DFT results

r2SCAN+D4 gives zinc indium selenide (ZnIn₂Se₄) (P4̄2m) a me* of 0.15 m₀.

r2SCAN+D3(BJ) predicts that ordered NaAl₀.₅Ga₀.₅S₂ (I4̄) has a directional harmonic mean hole mass ⟨1/mh*⟩⁻¹ of 0.735 m₀.

HSE gives BaPtZn2 (R-3m) a c13 of 22.73 GPa, a c33 of 76.52 GPa, a c44 of 8.97 GPa, a Hill-averaged Poisson ratio of 0.363, a polycrystalline P-wave velocity of 3.150 km s⁻¹ and a transverse wave speed cT in a polycrystalline solid of 1.459 km s⁻¹.

HSE predicts that ZnTlInSnP4 (I-4) has a volume per atom of 24.6 Å^3/atom.

PET-OMAD-S+D3(BJ) (machine-learned potential) predicts that HRhS₂ (Pmn2₁) has a volume per atom of 14.5 Å^3/atom.

HSE06+D3 gives CdI2-type silicon disulfide (uniaxial strain ∥ [112̄0]: -1%) (remark: without LO-TO splitting) a highest-frequency Γ mode without LO–TO splitting of 600 cm^-1. Experiment gives unstrained SiS2 (bulk chain structure of edge-sharing tetrahedra, Ibam) a highest zone-centre phonon of 630 cm⁻¹ (Raman).

r2SCAN+SOC predicts that delafossite PtCoO₂ (under biaxial strain of +3% in the (101̄0) plane, other dimensions fixed) (remark: doubtful: the average over energy may be far from the value at the Fermi level itself, and can even change the other way) has an average DOS within approximately ±0.2 eV of the Fermi level of 0.161 states/eV per atom.

CAM-B3LYP predicts that RbInO₂ (R3̄m) (in the KInO₂ lattice) has a calculated smallest valence-to-conduction band gap at the same k-point of 7.323 eV.

PET-OMAD-S (machine-learned potential) predicts that antiperovskite Ca₃NBi has a G_VRH of 51.30 GPa, a Young's modulus (Voigt–Reuss–Hill average) of 119.2 GPa, a c11 of 124.0 GPa, a c12 of 26.06 GPa, a c44 of 52.92 GPa and a Hill-averaged Poisson ratio of 0.162.

r²SCAN predicts that Nb₂Cu (Fmmm) has an average DOS within approximately ±0.2 eV of the Fermi level of 0.721 states/eV per atom and a Fermi velocity averaged over the Fermi surface of 4.662 10⁵ m/s.

LDA predicts that RbSrCO₃F (P6̄m2) (under biaxial strain of +2% in the (101̄0) plane, other dimensions fixed) has an energy relative to the unstrained structure of 4.580 meV/atom and a half-trace of the in-plane stress tensor (compression negative) of 2.463 GPa.

CHGNet 0.3.0 (machine-learned potential) predicts that Nb3CuAu2Zn6 (Cmmm) (-3.6% uniaxial strain along [010]) has a lowest optical-branch frequency at the BZ center (negative for an imaginary mode) of 31.81 cm^-1.

DD-RSH-CAM gives ScZnAlO₄ (R3m) (uniaxial ε_[0001] = +2.4%, ε⊥ = 0) a calculated energy band gap of 6.39 eV.

GGA-PBEsol predicts that ordered KMgSb₀.₅P₀.₅ (P2₁/m) (superlattice with a 2 + 2 repeat) (remark: doubtful) has a static dielectric constant of 12.3.

HSE gives MgPtCuPb (F-43m) (remark: without LO-TO splitting) a highest-frequency Γ mode without LO–TO splitting of 217 cm^-1.

GGA-PBEsol predicts that CaZnSe2 (R-3m) has a Debye temperature from elastic constants of 255.0 K.

HISS gives Co2NiSi3P6 (C2) (remark: doubtful) a calculated smallest valence-to-conduction band gap at the same k-point of 0.862 eV.

HSE predicts that In₃Al₂Ga₂SbAs₆ (Cm) has a formation energy of -0.41 eV/atom.

PET-MAD-S 1.6 (machine-learned potential) predicts that HfWGa (Imma) (remark: without LO-TO splitting) has a highest-frequency Γ mode without LO–TO splitting of 307 cm^-1.

r²SCAN predicts that Zr2AlN (R-3m) has an average DOS within approximately ±0.2 eV of the Fermi level of 0.354 states/eV per atom, a Fermi velocity averaged over the Fermi surface of 4.944 10⁵ m/s, a Drude plasma energy ħω_p averaged over directions of 4.147 eV, a Drude plasma frequency for light polarized in the basal plane of 4.144 eV, a c-axis unscreened plasma energy of 4.152 eV and a direction-averaged resistivity scaling figure of merit (ρ0λ) of 16.85 10⁻¹⁶ Ω m².

r²SCAN gives MgZr (P3̄m1) an a of 3.216 Å, a lattice parameter c of 10.40 Å, a ρ of 4.120 g cm⁻³ and a mean NN distance of 3.147 Å.

sX-LDA predicts that SrAg₂Au₂ (I4/mmm) has an average DOS within approximately ±0.2 eV of the Fermi level of 0.347 states/eV per atom.

r2SCAN+rVV10 gives Ti2WNi (P4/mmm) an average DOS within approximately ±0.2 eV of the Fermi level of 0.849 states/eV per atom and a Fermi velocity averaged over the Fermi surface of 3.555 10⁵ m/s.

PBEsol+DMFT predicts that GeTiO₄ (Cc) ((100)-plane biaxial strain: +1%) has a largest long-lived d-shell local moment in the paramagnetic state of 0.058 Bohr magnetons and a largest instantaneous d-shell magnetic moment of 1.203 Bohr magnetons.

MACE-MPA-0 (machine-learned potential) predicts that CuAlSe2 (P42/m) (+2.25% biaxial strain in the (001) plane, other dimensions held) has an energy relative to the unstrained structure of 1.395 meV/atom and a half-trace of the in-plane stress tensor (compression negative) of 0.323 GPa.

HSE gives ZrWSi (Fmmm) a calculated energy band gap of 0.00 eV.

r²SCAN gives V3Ru (Immm) (on the lattice of Nb3Ru) an average DOS within approximately ±0.2 eV of the Fermi level of 0.837 states/eV per atom and a Fermi velocity averaged over the Fermi surface of 3.164 10⁵ m/s.

r²SCAN gives NbB₃ (R3̄m) an average DOS within approximately ±0.2 eV of the Fermi level of 0.390 states/eV per atom.

LDA gives MgSnS₂ (P6₃mc) a volume per atom of 23.6 Å^3/atom.

B3LYP gives BaSiP₂O₈ (C2/m) (uniaxial strain ∥ [010]: -1%) a calculated energy band gap of 7.69 eV.

rMS-RPBEl predicts that Ca₂AlN₄ (I4/mmm) has a formation energy of 0.18 eV/atom.

r²SCAN gives KC₂S₂ (I4/mmm) a me* of 1.58 m₀.